Computed values

* SbF3 (space group Ama2), at 2 GPa: DD-RSH-CAM (remark: doubtful: the step to a band edge, which was taken from another method's bands, may not hold here) calculated band gap Eg 7.4 eV; vs observed: SbF3 (Ama2) at ambient pressure: optical gap = 4.3 eV (UV-vis-NIR absorption edge)
* trigonal tin niobium gallium nitride (Sn₃NbGa₂N₂) (space group P3m1, trigonal): r2SCAN+SOC density of states within about 0.2 eV of the Fermi energy 0.418 states/eV per atom